First-principles data

crystal & space group & case & functional & remark & result & measured \\
\hline
beta-PbO & Pbcm, No. 57 & - & DFT-LDA & doubtful: it includes the strain energy of another functional's geometry & formation energy -1.27 eV per atom & formation enthalpy -52.07 kcal/mol (yellow, I) \\
Hf2TiAg & P4/mmm & - & HSE06 hybrid DFT & - & volume 19.8 Å³ per atom & - \\
NaH & P6_3/mmc, No. 194 & - & r2SCAN meta-GGA & - & volume 14.0 Å³ per atom & NaH (Fm-3m): volume 14.53 Å³/atom (diffraction) \\
GeSbS3 & R3m, No. 160 & - & HSE03+SOC & - & calculated band gap 0.00 eV & - \\
NaAuO2 & C2/m & - & HSE06 hybrid DFT & - & formation energy -0.75 eV per atom & - \\
Rb2AsOF5 & I4mm, No. 107 & +1% biaxial strain in the (110) plane & r2SCAN meta-GGA & - & lowest optical phonon at the zone centre (negative if imaginary) 55.32 cm⁻¹; mean electronic relative permittivity 2.033; long-wavelength refractive index (mean over directions) 1.426 & - \\
InN & - & -0.8% uniaxial strain along [11-20] & PET-MAD-S 1.6 (machine-learned potential) & without LO-TO splitting & highest zone-center phonon 573 cm⁻¹ & InN (F-43m): highest zone-centre phonon 457 cm⁻¹ (film, Raman scattering) \\
SrLa2Hg3 & P4/mmm, No. 123 & - & r2SCAN meta-GGA & - & formation energy -0.59 eV per atom & - \\
RbMg4Sb3 & P4/mmm & - & PET-MAD-S 1.6+D3(BJ) (machine-learned potential) & without LO-TO splitting & highest zone-center phonon 277 cm⁻¹ & - \\
Al2CTe & I-42d, No. 122 & - & optB88-vdW & - & electron effective mass 0.31 electron masses & - \\
MgHfAuZn & F-43m, No. 216 & - & DFT (PBEsol) & - & calculated band gap 0.00 eV & - \\
Ca3Ag2Ga & P4/mmm, No. 123 & - & optB86b-vdW & - & formation energy -0.39 eV per atom & - \\
Hg4S3Te & Cm, No. 8 & - & PET-OMat-S (machine-learned potential) & - & lowest optical phonon at the zone centre (negative if imaginary) 14.65 cm⁻¹ & - \\
Ba2Bi3 & Immm, No. 71 & - & PET-OMat-S (machine-learned potential) & without LO-TO splitting & highest zone-center phonon 103 cm⁻¹ & - \\
Ce2BiO2 & I4/mmm, No. 139 & - & HSE06 hybrid DFT & doubtful: it relaxed to a cell whose proportions differ from the given one's by over 8% & magnetic moment 0.42 μB per atom & - \\
CaY2SnO6 & R3 & +3% biaxial strain in the (10-10) plane & MACE-MPA-0 (machine-learned potential) & - & lowest optical phonon at the zone centre (negative if imaginary) 128.0 cm⁻¹ & - \\
Sr2CdAgIn2 & Cm, No. 8 & - & r2SCAN meta-GGA & - & density of states within about 0.4 eV of the Fermi level 0.396 states/eV per atom; highest zone-centre vibration of the computed cell 149.6 cm⁻¹; energy of mixing from SrAgIn and SrCdIn in the Imm2 structure -5.502 meV/atom & - \\
FrNa2AsO4 & I-42m, No. 121 & - & DFT (PBEsol) & - & bulk modulus 43 GPa & - \\
LaZr3N4 & Cmmm & - & rMS-RPBEl & - & density of states within about 0.2 eV of the Fermi level 0.288 states/eV per atom & - \\
Hg2SeTe & Pmmn, No. 59 & - & PET-OMat-S (machine-learned potential) & - & formation energy -0.01 eV per atom & - \\
Cd2Hg2SSe3 & Pm, No. 6 & - & r2SCAN meta-GGA & - & volume 28.3 Å³ per atom & - \\
Ta2Nb2GeSi & P4mm, No. 99 & on the lattice of Ta2Zr2GeSi & r2SCAN meta-GGA & without LO-TO splitting & highest zone-center phonon 352 cm⁻¹ & - \\
GaAsSiO & P4/nmm & - & r2SCAN meta-GGA & without LO-TO splitting & highest zone-center phonon 660 cm⁻¹ & - \\
Sn2S3 & C2/m, No. 12 & - & BEEF-vdW & - & volume 25.5 Å³ per atom & Sn2S3 (Pnma): volume 23.28 Å³/atom (diffraction) \\